Crystal; Space group; Case; Theory; Remark; Result; lab value
wurtzite BP; -; -; r2SCAN; -; "m_h* (harmonic average over directions) 0.342 mₑ; G_Hill 175.9 GPa; polycrystalline Young's modulus (Hill) 392.7 GPa; single-crystal elastic constant C11 430.5 GPa; single-crystal elastic constant C12 57.00 GPa"; BP (F-43m): shear modulus 136 GPa, Young's modulus 362 GPa (polycrystal, nanoindentation)
Ba2LaAg5Te6; #12; -; MS2; -; m_h* (harmonic average over directions) 0.380 mₑ; -
K2SnGeCl6; #6; -1.5% (100) biaxial strain; LAK; doubtful; m_h* (harmonic average over directions) 1.121 mₑ; -
La2ScAlO6; #123; -; LDA; -; "m_h* (harmonic average over directions) 0.732 mₑ; G_Hill 111.9 GPa; polycrystalline Young's modulus (Hill) 283.1 GPa; single-crystal elastic constant C11 387.2 GPa; single-crystal elastic constant C12 103.8 GPa"; -
InGa2Al2As5; #8; ε_[010] = -1%, uniaxial; PBEsol; -; "m_h* (harmonic average over directions) 0.095 mₑ; E(ε) − E(0) 0.755 meV/atom; uniaxial tensile stress (negative in compression) -0.998 GPa"; -
WMoS2Se2; #156; -; PBE+D3(BJ); -; m_h* (harmonic average over directions) 0.758 mₑ; -
CdZn3Te4; P3m1; +2.4% biaxial strain in the (0001) plane, other dimensions held; LDA; -; m_h* (harmonic average over directions) 0.178 mₑ; -
Ge3HfSn2O9; #99; at the lattice parameters of Ge3HfTi2O9; r2SCAN; -; m_h* (harmonic average over directions) 0.877 mₑ; -
Mg2GeSiN4; #4; -; PBEsol; -; m_h* (harmonic average over directions) 1.592 mₑ; -
W3TeO12; #38; -; PBEsol; doubtful; m_h* (harmonic average over directions) 1.640 mₑ; -
InAl5N6; #8; ε_[100] = -1%, uniaxial; PBEsol; doubtful; m_h* (harmonic average over directions) 0.906 mₑ; -
BaS2; #139; -; PBE+D3; -; m_h* (harmonic average over directions) 1.267 mₑ; -
MoCr2Si6; #21; +1% biaxial (001) strain at constant perpendicular cell length; PBE; doubtful: the gap is so narrow that the bands may be inverted; m_h* (harmonic average over directions) 0.758 mₑ; -
GeSi5C6; P31m; -0.5% biaxial strain in the (10-10) plane; PBE; -; "m_h* (harmonic average over directions) 0.665 mₑ; E(ε) − E(0) 1.141 meV/atom; mean in-plane stress (negative in compression) -2.653 GPa"; -
Ca2Mg2OF6; #59; +2% biaxial (001) strain at constant perpendicular cell length; PBE+D3(BJ); doubtful; m_h* (harmonic average over directions) 9.335 mₑ; -
HgTe; #154; +1% (0001) biaxial strain; PBEsol; -; "m_h* (harmonic average over directions) 1.455 mₑ; E(ε) − E(0) 0.708 meV/atom; mean in-plane stress (negative in compression) 0.473 GPa"; unstrained HgTe (F-43m): hole mass 0.5 m_e (density-of-states)
Sr2HfTiO6; #25; -1.5% (001) biaxial strain; PBEsol; doubtful; m_h* (harmonic average over directions) 1.320 mₑ; -
Li2GeMoO6; R-3; at 8 GPa; LDA; -; m_h* (harmonic average over directions) 1.805 mₑ; -
LaTeCl; #129; -3.6% [110] uniaxial strain, lateral dimensions fixed; SCAN; -; "m_h* (harmonic average over directions) 0.394 mₑ; E(ε) − E(0) 14.86 meV/atom; uniaxial tensile stress (negative in compression) -4.772 GPa"; -
In2GaAlS6; P-6m2; at 1 GPa; GLLB-SC; -; m_h* (harmonic average over directions) 1.169 mₑ; -
La2Y2Lu2O9; #156; ε_[0001] = -2.4%, uniaxial; PBE; doubtful; m_h* (harmonic average over directions) 4.239 mₑ; -
ordered In0.6Al0.4P; #160; -; PBE+D3(BJ); -; m_h* (harmonic average over directions) 0.223 mₑ; -
Cd5HgS6; #156; [0001]–[11-20] shear strain: +2.25%; PBEsol; -; "m_h* (harmonic average over directions) 0.268 mₑ; E(ε) − E(0) 0.573 meV/atom; σ_shear 0.330 GPa"; -
ordered GaP0.5As0.5; #8; -; PBEsol; -; m_h* (harmonic average over directions) 0.171 mₑ; -
TaNS; #12; -; PBEsol; -; m_h* (harmonic average over directions) 1.087 mₑ; -
Li12TeMoN8; #115; -; PBEsol; -; m_h* (harmonic average over directions) 2.309 mₑ; -
InGaAl2N4; #6; -; PBEsol; -; m_h* (harmonic average over directions) 1.046 mₑ; -
PbSiC2; #156; -; r2SCAN; -; m_h* (harmonic average over directions) 0.319 mₑ; -
CdMnSe2; #6; +3% biaxial (100) strain at constant perpendicular cell length; r2SCAN; -; "m_h* (harmonic average over directions) 0.412 mₑ; largest local spin magnetic moment μ_spin 4.430 Bohr magnetons; E(ε) − E(0) 16.95 meV/atom; mean in-plane stress (negative in compression) 3.171 GPa"; -
ordered Ga0.5Al0.5N; #156; ε_[0001] = +1%, uniaxial; PBE+D3(BJ); -; m_h* (harmonic average over directions) 0.607 mₑ; -
CdSiO3; #31; at the lattice parameters of ZnSiO3; r2SCAN; doubtful; m_h* (harmonic average over directions) 2.424 mₑ; -
anatase-type ZrO2; I41/amd; -3% biaxial strain in the (110) plane, other dimensions held; PBE; doubtful; m_h* (harmonic average over directions) 1.118 mₑ; -